Task: estimate the HISS result for 2H-gallium arsenide (+4.5% shear strain between [0001] and [11-20]) (remark: without LO-TO splitting).
Answer: highest optical phonon frequency at Γ 280 1/cm
Measurements on GaAs (P63mc) find a highest zone-centre phonon of 267 cm⁻¹ (nanostructure, Raman scattering at room temperature).